Computed values

* Ti₄V₂PdAu (space group Pm, #6): r²SCAN theoretical band gap 0.00 eV
* Ti2Co3Si (space group P63/mmc): HISS theoretical band gap 0.00 eV
* Ge₄S₆SeTe (space group R3m, #160): HSE06 theoretical band gap 0.00 eV
* Zr4CoGa (space group P4/mcc), (101) surface, 6.2 Å film: HSE06 theoretical band gap 0.00 eV
* Ir₃Zn₂ (space group R-3m, #166), (10-11) face, 7.1 Å film: SOGGA theoretical band gap 0.00 eV
* In2Ga7BN10 (space group P1): PBEsol (remark: doubtful: it relaxed to a cell whose proportions differ from the given one's by over 8%) theoretical band gap 1.19 eV
* Y2TaNbN4O2 (space group C2): DD-r²SCANH theoretical band gap 2.05 eV
* SrMg₂Ti₂O₇ (space group Cm, #8): HSE06 theoretical band gap 2.55 eV
* IrRu₈ (space group I4/mmm, #139): r²SCAN theoretical band gap 0.00 eV
* Co₃Zn (space group P4/mmm, #123): PBEsol theoretical band gap 0.00 eV
* FeCo5Ga4 (space group P4/mmm), (110) surface, 4.0 Å film: HSE06 theoretical band gap 0.00 eV
* H₈N₂IBr (space group P4mm, #99): r²SCAN0 theoretical band gap 5.91 eV
* VCrFeSi (space group F-43m, #216), (110) face, 8.0 Å film: r²SCAN (remark: doubtful) theoretical band gap 0.00 eV
* HfTaC2 (space group P4/nmm), (100) surface, 8.0 Å film: HSE06 theoretical band gap 0.00 eV
* HfNb2N (space group P4/nmm), (100) surface, 4.9 Å film: mBEEF theoretical band gap 0.00 eV
* orthorhombic lanthanum titanium trioxide (space group Pnma, #62), (100) face, 5.6 Å film: PBEsol+DMFT theoretical band gap 0.00 eV; vs lab value: bulk LaTiO3 (Pnma): band gap = 0.1 eV (300 K, optical conductivity)
* Mg₄Co (space group C2/c, #15): PBEsol theoretical band gap 0.00 eV
* ordered W₀.₇₅Mo₀.₂₅ (space group P4/nmm, #129), (100) face, 9.4 Å film: WC theoretical band gap 0.00 eV
* ZrPt₂S₆ (space group C2/m, #12): LDA theoretical band gap 0.81 eV
* Ta3WMo8 (space group Immm), (001) surface, 14.3 Å film: BLYP theoretical band gap 0.00 eV
* BaMgBiH (space group P4/nmm), (100) surface, 4.7 Å film: HSE06 theoretical band gap 1.61 eV
* FeCo₃Pd₂ (space group P3m1, #156), (11-20) face, 3.9 Å film: HSE06 theoretical band gap 0.00 eV
* Al₂AsBi (space group I-42d, #122), (110) face, 8.5 Å film: HSE12+SOC theoretical band gap 1.26 eV
* ordered BiI₀.₅Br₂.₅ (space group P1, #1): r²SCAN theoretical band gap 3.00 eV